{"formula": "monoclinic In7Mg16SbP8N32", "sg": "Cm", "xc": "G0W0 with spin-orbit coupling", "calculated band gap [eV]": 2.24}
{"formula": "orthorhombic MgSiAsP", "sg": "I212121", "xc": "r²SCAN+rVV10", "electrons' distance to the next band at their edge [eV]": 1.14, "holes' least distance to the next band, among the states near their edge [eV]": 0.20, "hole mass in the lightest direction [mₑ]": 0.34, "hole mass in the heaviest direction [mₑ]": 0.61, "distance from the holes' edge to the other spin's [eV]": 0.00, "holes' distance to the next band at their edge [eV]": 0.26}
{"formula": "orthorhombic CdPdCa", "sg": "Pnma", "xc": "DFT-r2SCAN", "shear modulus [GPa]": 22, "Young's modulus [GPa]": 59}
{"formula": "hexagonal HfBaSi3O9", "sg": "P-6c2", "xc": "r²SCAN0", "formation energy [eV/atom]": -3.39}
{"formula": "orthorhombic ordered Cd0.2Zn0.8Se0.8S0.2", "sg": "Imm2", "case": "neutral Se vacancy, Se-rich", "xc": "DFT-HSE06", "formation energy [eV]": 3.53}
{"formula": "tetragonal Sc2S", "sg": "P4/nmm", "xc": "DFT-r2SCAN", "shear modulus [GPa]": 50, "Young's modulus [GPa]": 124}
{"formula": "orthorhombic PtGe3", "sg": "Cmce", "xc": "DFT-r2SCAN", "density [g/cm³]": 9.81, "energy above competing phases [meV/atom]": 185, "cohesive energy [eV/atom]": 4.40, "states at Fermi level [per eV per atom]": 0.34}
{"formula": "monoclinic Fe3Tc7", "sg": "P21", "xc": "DFT-r2SCAN", "remark": "the magnetic order is undecided", "largest atomic moment [μB]": 2.52, "magnetisation [T]": 0.51, "size of the spin polarisation at Fermi level [%]": 17, "lead of parallel spins over the best other order [meV per magnetic atom]": 0.0}
{"formula": "tetragonal ordered Ga0.5Al0.5P", "sg": "P-4m2", "xc": "DFT-r2SCAN", "bulk modulus [GPa]": 89}
{"formula": "tetragonal GaAg2BS4", "sg": "I-4", "xc": "TASK", "calculated excess of the least direct gap over the band gap in TASK [eV]": 0.14}
{"formula": "tetragonal Zr4MgN5", "sg": "I4/m", "xc": "DFT (LDA)", "bulk modulus [GPa]": 260}
{"formula": "NaBaGe", "sg": "Cmcm", "xc": "DFT (LDA)", "shear modulus [GPa]": 14, "Young's modulus [GPa]": 34}
{"formula": "tetragonal MgY2Ge2", "sg": "P4/mbm", "xc": "DFT-PBEsol", "formation energy [eV/atom]": -0.86}
{"formula": "monoclinic In6S7", "sg": "P21/m", "lab value": "band gap 0.75 eV (intrinsic dark conductivity)", "xc": "DD-r²SCANH with spin-orbit coupling", "calculated band gap [eV]": 0.82}
{"formula": "Cu8In7AlSe8S8", "sg": "C2", "xc": "r²SCANh", "volume [Å³/atom]": 22.4}
{"formula": "tetragonal CuNbSi2", "sg": "P4/nmm", "xc": "DFT-r2SCAN", "shear modulus [GPa]": 115, "Young's modulus [GPa]": 283}
{"formula": "LiMn2F7", "sg": "C2/c", "xc": "r²SCAN+U", "formation energy [eV/atom]": -2.86}
{"formula": "tetragonal InZn2AgS4", "sg": "I-4", "xc": "r²SCAN+rVV10", "formation energy [eV/atom]": -0.76}
{"formula": "Rh2O3(II)-type In2O3", "case": "(100) surface", "xc": "band alignment (HSE06, as a correction to r²SCAN+rVV10)", "remark": "about 1.4 eV more on a face of like energy", "barrier for holes from CdTe by HSE06 at the most stable face [eV]": 1.22}
{"formula": "rhombohedral Th2CN", "sg": "R-3m", "case": "(10-17) surface", "xc": "DFT-r2SCAN", "surface energy [J/m2]": 1.17}
{"formula": "trigonal MgGeTeO6", "sg": "P-31c", "xc": "DFT-r2SCAN", "depth of the self-trapped electron's level [eV]": 1.67, "electron self-trapping energy [eV]": 0.22, "self-trapping energy of an electron on a metal or metalloid [eV]": 0.22}
{"formula": "monoclinic MoV7Bi8O32", "sg": "C2", "xc": "DFT-r2SCAN", "bulk modulus [GPa]": 91}
{"formula": "InPrO3 perovskite", "xc": "DFT-r2SCAN", "volume [Å³/atom]": 13.9}
{"formula": "cubic InZr3N", "sg": "Pm-3m", "xc": "DFT-r2SCAN", "density [g/cm³]": 7.29, "energy above competing phases [meV/atom]": 98, "cohesive energy [eV/atom]": 5.81, "states at Fermi level [per eV per atom]": 0.81}
{"formula": "Nb5SiB2", "sg": "I4/mcm", "case": "(102) surface", "xc": "DFT-r2SCAN", "surface energy [J/m2]": 2.79}
{"formula": "orthorhombic NbLi2O3", "sg": "Immm", "xc": "DFT-r2SCAN", "bulk modulus [GPa]": 149}
{"formula": "tetragonal In8Ag4Rb", "sg": "I4/mmm", "xc": "DFT-r2SCAN", "shear modulus [GPa]": 19, "Young's modulus [GPa]": 50}
{"formula": "S-phase Al2CuMg", "xc": "DFT-r2SCAN", "adsorption energy of O by r2SCAN [eV]": -2.057}
{"formula": "orthorhombic CuPSe", "sg": "Pnma", "xc": "DFT-r2SCAN", "formation energy [eV/atom]": -0.18}
{"formula": "Cu2HgSnSe2S2", "sg": "C2", "xc": "r²SCAN+rVV10", "magnetic moment [μB/atom]": 0.00}
{"formula": "chalcopyrite InLiTe2", "sg": "I-42d", "case": "(110) surface", "xc": "RPBE", "adsorption energy of whole CO2 in RPBE [eV]": -0.16}
{"formula": "monoclinic CdMg2Te3", "sg": "Cc", "case": "neutral Te vacancy, Te-rich", "xc": "r²SCAN+rVV10", "formation energy [eV]": 3.18}